Simulation summary

With HSE06@PBE, we obtain for ZnGaInO4 (Cm, monoclinic) a computed band gap of 3.06 eV. Experimentally, ZnGaInO4 (R-3m) has a band gap of 3.27 eV (powder, optical gap). With hybrid DFT (HSE06), we obtain for the GaIn2As2Sb(0 1 0) surface (Cm, monoclinic) (t_film = 8.6 Å) a computed minimum direct band gap of 1.557 eV. With DFT-PBEsol, we obtain for AgInTe2 (I-42d) a unit cell dimension a of 6.431 Å, a c of 12.77 Å, a calculated density of 6.010 g/cm^3, an average nearest-neighbor distance of 2.762 Å and an average bond length from In to its 4 closest atoms of 2.812 Å. Experiment gives AgInTe2 (I-42d) a = 6.419, c = 12.58 Å (chalcopyrite) and a density of 6.12 g/cm³ (chalcopyrite, X-ray). With DFT-PBE, we obtain for the point defect S_W^{0} in a sheet of WS2 (36-atom cell, W-rich growth conditions) (remark: doubtful: it includes the strain energy of another functional's geometry) a ΔE_f of 7.83 eV. With DFT-PBEsol, we obtain for the point defect Vac_Cu^{0} in TiCuNa2S4 (P-6m2, hexagonal) (pure-element reservoirs, 32-atom supercell) a ΔE_f of 0.70 eV. Calculations on the AuMg3(0001) surface (P6_3/mmc, hexagonal) (t_film = 4.2 Å) with DFT-PBEsol yield an average nearest-neighbor distance of 2.749 Å, a z_max − z_min of the slab's atomic positions of 2.816 Å and a smallest interatomic separation of 2.682 Å. Calculations on the B2 AlCo(1 1 0) surface (t_film = 14.1 Å) with DFT-PBE yield a DOS near E_F (about ±0.2 eV) of 0.514 states/eV per atom. Calculations on an ultrathin sheet of ordered SnS1.5Se0.5 (Cm, monoclinic) (2-layer slab) with PBE0@PBE (remark: doubtful) yield a CBM depth below vacuum of 4.59 eV. Calculations on the ordered MgCl1.5Br0.5(11-20) surface (P-6m2, hexagonal) (t_film = 6.5 Å) with DFT (LDA) yield a CBM depth below vacuum of 4.10 eV. Calculations on the Ga2AlB3N6(0 1 0) surface (Cm, monoclinic) (t_film = 4.3 Å) with SCAN yield a CBM depth below vacuum of 4.10 eV. Calculations on Zn substituting for Ni (next to 3 Si) in Ni7Si4 (P-6m2) (1 in 21) with DFT-PBEsol yield a DOS near E_F (about ±0.4 eV) of 0.468 states/eV per atom. Calculations on an ultrathin sheet of InS (P6_3/mmc, hexagonal) (1L) with PBE+D3(BJ) yield a CBM depth below vacuum of 4.55 eV. With DFT-PBE, we obtain for rock-salt ZnTe a DOS near E_F (about ±0.4 eV) of 0.413 states/eV per atom. With DFT-PBEsol, we obtain for the point defect Vac_Se^{0} (site 2 of 3) in ordered MgSe0.75Te0.25 (P3m1, trigonal) (pure-element reservoirs, 32-atom supercell) a ΔE_f of 3.94 eV. With PET-OMat-S (machine-learned potential), we obtain for ordered Hf0.5Zr0.5O2 (I4_1/a, tetragonal) a volume per atom of 11.4 Å³/atom. With DFT-PBEsol, we obtain for a slab cut parallel to the (100) plane of FeAs2 (around 10 angstroms thick, outermost arsenic swapped out for phosphorus) a DOS near E_F (about ±0.2 eV) of 0.510 states/eV per atom. Calculations on the point defect Va_Se^{0} in VMoS2Se2 (P-6m2, hexagonal) (supercell of 24 atoms) with DFT (LDA) yield a DOS near E_F (about ±0.4 eV) of 0.450 states/eV per atom, a spin polarization near the Fermi level of -16.20 %, a total magnetization of the cell of 2.107 Bohr magnetons and a largest on-site spin moment of 0.610 Bohr magnetons. With vdW-DF-C09, we obtain for zinc-blende AlP (F-43m, cubic) a computed band gap of 1.52 eV. When it is measured, the band gap is 2.52 eV (zincblende, 300 K, indirect). Calculations on the (100) surface of Co2Al5 (C2/m) (8.4 Å film) with optB88-vdW (remark: doubtful: it includes the strain energy of another functional's geometry) yield a specific surface energy of 1.52 J/m². With PET-OMat-S (machine-learned potential), we obtain for the ordered Cd0.5Zn0.5Se(11-20) surface (R3m, rhombohedral) (t_film = 4.1 Å) a specific surface energy of 0.20 J/m². With DFT (r2SCAN), we obtain for the point defect Ir_Ru (site 1 of 2) in beta-RuP4 (P-1, triclinic) (1-in-6 replacement) a computed widest DOS gap near the Fermi level E_F of 1.159 eV and a computed energy gap between occupied and unoccupied states of 0.000 eV. Measurements on undoped RuP4 (h, triclinic, P-1) find a band gap of 0.64 eV (powder, 400 to 550 K, thermal gap, twice the resistivity activation energy, resistivity vs temperature). With DFT-PBE, we obtain for the Pt2Si3(0001) surface (P6_3/mmc, hexagonal) (t_film = 18.0 Å) a computed band gap of 0.00 eV. With DFT (LDA), we obtain for ordered AlAs0.75P0.25 (P-43m, cubic) a formation energy per atom of -0.53 eV atom⁻¹. Calculations on ordered Hf0.25Ti0.75Si (Pm, monoclinic) with r2SCAN+rVV10 yield a DOS near E_F (about ±0.4 eV) of 0.337 states/eV per atom. With DFT (LDA), we obtain for the Fe2CeSi2(1 0 1) surface (I4/mmm, tetragonal) (t_film = 7.3 Å) (remark: doubtful) a work function φ of 4.41 eV. With r2SCANh, we obtain for Hf2ZrS2Se4 (Cm) a computed widest DOS gap near the Fermi level E_F of 1.453 eV and a computed energy gap between occupied and unoccupied states of 1.453 eV. With DFT-PBEsol, we obtain for wurtzite CdTe (P6_3mc, hexagonal) a unit cell dimension a of 4.569 Å, a c of 7.493 Å, a calculated density of 5.884 g/cm^3, an average nearest-neighbor distance of 2.801 Å and a smallest interatomic separation of 2.801 Å. Measurements on it find a = 4.6, c = 7.5 Å (wurtzite) and a density of 5.9 g/cm³ (wurtzite, 300 K). With PET-OMat-S (machine-learned potential), we obtain for the point defect In_P^{0} (site 2 of 2) in Ga3In3P2Sb4 (P2, monoclinic) (pure-element reservoirs, 24-atom supercell) a ΔE_f of 1.28 eV. With PBEsol+D3(BJ), we obtain for In2Ga2Te3S (R3m) (remark: doubtful: it includes the strain energy of another functional's geometry) an excess enthalpy over a mechanical mixture of R3m InGaS2 and R3m InGaTe2 of 57.49 meV atom⁻¹. With TPSS, we obtain for the ordered InP0.5As0.5(0 0 1) surface (P2_13, cubic) (t_film = 11.1 Å) an IP of 4.91 eV. With DFT-PBEsol, we obtain for the point defect C_N (site 6 of 6) in Al2YSc3N6 (Cm, monoclinic) (16.7% C substitution) a total magnetization of the cell of 0.986 Bohr magnetons and a largest on-site spin moment of 0.287 Bohr magnetons. With DFT-PBEsol, we obtain for the (11-20) surface of Ca2N (R-3m) (7.1 Å film) a specific surface energy of 0.84 J/m².